How well do first-principles methods describe La3C2Br3 (C2221)?

Volume
- calculated, r2SCAN+rVV10: 26.44 Å³/atom
- lab: 26.23 Å³/atom (diffraction)